DFT results

Crystal & Space group & System & experiment & Theory & Remark & Result \\
\hline
Fe2La2O3S2 & I4/mmm, no. 139 & uniaxial strain ∥ [110]: +1.2% & unstrained Fe2La2O3S2 (anti-Sr2MnO2Mn2Sb2 type, tetragonal, I4/mmm): ordered moment 3.3 μB (for Fe, 1.8 K, neutron powder diffraction) & PBEsol & - & DOS near EF (about ±0.2 eV) 0.491 states/eV per atom; spin polarization near EF -40.82 %; max. atomic spin moment ms 3.071 Bohr magnetons; energy relative to the unstrained structure 1.002 meV atom⁻¹; uniaxial stress (+ tensile, − compressive) 1.913 GPa \\
SSiU & P4/nmm, no. 129 & biaxial ε∥ = +0.8%, (001) plane & - & r²SCAN & - & DOS near EF (about ±0.2 eV) 0.973 states/eV per atom; spin polarization near EF 82.00 %; max. atomic spin moment ms 2.222 Bohr magnetons \\
CaNiSn & P4/nmm & -1% uniaxial strain along [001] & - & r²SCAN & - & DOS near EF (about ±0.2 eV) 0.700 states/eV per atom; energy relative to the unstrained structure 0.691 meV atom⁻¹; uniaxial stress (+ tensile, − compressive) -0.825 GPa \\
C3Ta2VW & Cm, no. 8 & - & - & mTASK & - & DOS near EF (about ±0.2 eV) 0.308 states/eV per atom \\
Nb2SeTe5Zr & P3m1, no. 156 & biaxial ε∥ = -1.2%, (0001) plane & - & HSE06+D3(BJ) & - & DOS near EF (about ±0.2 eV) 0.434 states/eV per atom \\
CoHf2Si2 & C2/m, no. 12 & biaxial ε∥ = +1.5%, (001) plane & - & LDA & - & DOS near EF (about ±0.2 eV) 0.670 states/eV per atom \\
V7Ir & I4/mmm & - & - & HSE06 & - & DOS near EF (about ±0.2 eV) 0.655 states/eV per atom \\
IrMnMoTa & F-43m, no. 216 & - & - & r²SCAN & doubtful & DOS near EF (about ±0.2 eV) 0.738 states/eV per atom; Fermi-surface average of vF 2.745 10⁵ m/s; spin polarization near EF 83.22 %; modulus of rigidity (Hill average) 113.2 GPa; modulus of elasticity (Hill average) 291.3 GPa; elastic stiffness c11 354.2 GPa \\